First-principles data

Task: estimate the DFT-r2SCAN result for tungsten molybdenum nitride (W3Mo5N8) (C2/m).
Answer: DOS within ~0.4 eV of EF 0.427 states/eV per atom

Q: What does PBE+D3(BJ) give for Br2 Cd1 O2 Zr1 (P4mm) (P = 1 GPa)?
A: The V/N is 18.5 Å³ per atom.

Task: estimate the r2SCAN+D3(BJ) result for TaW3S7Te (Cm).
Answer: formation energy per atom -0.92 eV/atom

Task: estimate the DFT-PBEsol result for Hg4Cr2As3I3 (Pm) (-1.5% biaxial strain in the (100) plane).
Answer: lattice parameter a 7.741 Å, b 4.450 Å, c lattice constant 10.36 Å, ρ_calc 7.037 g/cm3, ⟨dNN⟩ 2.568 Å and shortest center-to-vertex distance in the Hg coordination polyhedron 2.511 Å

Task: estimate the DFT-PBEsol result for Mn2ZrTiO6 (R3) (+3.6% biaxial strain in the (0001) plane, other dimensions held) (remark: not the ground state).
Answer: net magnetization 1.00 μB per atom

Task: estimate the DFT-PBEsol result for CuAu-ordered GaInP2 (P-4m2) (+1.6% biaxial strain in the (001) plane) (remark: doubtful).
Answer: total (electronic + ionic) dielectric constant 14.4

Q: What does MACE-MPA-0 (machine-learned potential) give for In3PAsSb (Cm) (-3.6% biaxial strain in the (001) plane)?
A: The V/N is 29.5 Å³ per atom.

Task: estimate the WC result for Cd4 S1 Se1 Te2 (P3m1) (+1.5% isotropic strain within the (0001) plane).
Answer: strain energy 1.991 meV per atom and mean in-plane stress σ∥ (positive = tensile) 1.058 GPa

Task: estimate the PET-OMat-S (machine-learned potential) result for Fe4PtNi3 intermetallic (C2/m).
Answer: V/N 11.9 Å³ per atom

Q: What does PET-MAD-S 1.6 (machine-learned potential) give for cadmium zinc oxide (CdZn2O3) (Imm2) (ε_biax = +3% in the (001) plane, all other strains zero)?
A: The strain energy is 18.86 meV per atom and the mean in-plane stress σ∥ (positive = tensile) is 7.248 GPa.

Task: estimate the DFT-r2SCAN result for neodymium oxybromide (Cmme) (uniaxial strain ε = +1.5% along [100]) (remark: doubtful).
Answer: hole eff. mass (directional harmonic avg.) 4.616 mₑ

Task: estimate the DFT-PBEsol result for Na2TaNbO6 (Pmm2) (at 3 GPa).
Answer: V/N 12.1 Å³ per atom

Q: What does DFT-PBE give for thallium chloride (Fm-3m)?
A: The V/N is 34.6 Å³ per atom.
In the lab, TlCl (Pm-3m) shows a volume of 29.68 Å³/atom (diffraction).

Task: estimate the DFT-PBE result for yttrium niobium oxide (Y3NbO7) (Cmmm).
Answer: V/N 13.7 Å³ per atom

Q: What does PBE+D3(BJ) give for magnesium tin oxide (MgSn3O4) (Cm) (uniaxial strain ε = -1.2% along [001]) (remark: without LO-TO splitting)?
A: The maximum zone-center phonon frequency (no LO-TO splitting) is 566 cm-1.

Task: estimate the DFT-PBEsol result for cobalt monogermanide (Pm-3m).
Answer: DOS within ~0.2 eV of EF 0.791 states/eV per atom, spin polarization P close to the Fermi level -48.08 % and highest spin magnetic moment among all atomic sites 0.696 Bohr magnetons

Q: What does SevenNet-0 (machine-learned potential) give for barium scandium tantalum oxide (Ba2ScTaO6) (Amm2) (remark: without LO-TO splitting)?
A: The maximum zone-center phonon frequency (no LO-TO splitting) is 712 cm-1.

Q: What does PET-MAD-S 1.6 (machine-learned potential) give for titanium hafnium vanadium silicide (Ti2HfVSi8) (C222)?
A: The formation energy per atom is -0.48 eV/atom.

Task: estimate the optB88-vdW result for Ti3Mo3Al4 intermetallic (Amm2).
Answer: DOS within ~0.2 eV of EF 0.463 states/eV per atom

Task: estimate the r2SCAN+D3(BJ) result for lead mercury telluride (PbHgTe2) (R3m) (+1.2% isotropic strain within the (0001) plane).
Answer: calculated VBM–CBM gap 0.59 eV

Q: What does MACE-MPA-0 (machine-learned potential) give for strontium zirconium ruthenium oxide (Sr2ZrRuO6) (C2/m)?
A: The lowest q = 0 optical phonon frequency ν_opt (minus sign if imaginary) is 60.21 cm-1.

Q: What does DFT-PBEsol give for scandium platinum antimonide (ScPtSb) (F-43m) (in the YPtSb lattice) (remark: without LO-TO splitting)?
A: The maximum zone-center phonon frequency (no LO-TO splitting) is 183 cm-1.

Q: What does WC give for C1 F2 Gd2 (P-3m1)?
A: The highest spin magnetic moment among all atomic sites is 6.914 Bohr magnetons.

Q: What does DFT-PBE give for hcp hafnium (P6_3/mmc) (+1.5% isotropic strain within the (10-10) plane) (remark: without LO-TO splitting)?
A: The maximum zone-center phonon frequency (no LO-TO splitting) is 92 cm-1.

Task: estimate the DFT (LDA) result for alpha-tin monoxide (P4/nmm).
Answer: V/N 16.7 Å³ per atom
Experiment gives it a volume of 17.46 Å³/atom (diffraction).

Task: estimate the DFT-PBEsol result for scandium gallium zinc oxide (ScGaZnO4) (R3m) (in the InGaZnO4 lattice).
Answer: calculated VBM–CBM gap 2.20 eV

Task: estimate the DFT-PBE result for hexagonal YAlO3 (P63/mmc).
Answer: V/N 12.0 Å³ per atom
Experimentally, it has a volume of 12.34 Å³/atom (diffraction).

Q: What does DFT-HSE06 give for rhombohedral germanium telluride?
A: The calculated direct band gap is 1.170 eV.

Q: What does DFT-PBE give for NbMnCoAl intermetallic (F-43m)?
A: The bulk elastic modulus is 204 GPa.

Q: What does optB88-vdW give for PdIn3 intermetallic (I4/mmm)?
A: The V/N is 22.4 Å³ per atom.

Task: estimate the DFT-r2SCAN result for Mg1 Mn1 O1 S1 (Cm) (uniaxial strain ε = +3.6% along [100]).
Answer: net magnetization 0.00 μB per atom

Q: What does DFT-PBE give for magnesium zinc oxide (Mg7ZnO8) (P2/m) (-3% isotropic strain within the (010) plane)?
A: The calculated direct band gap is 3.886 eV.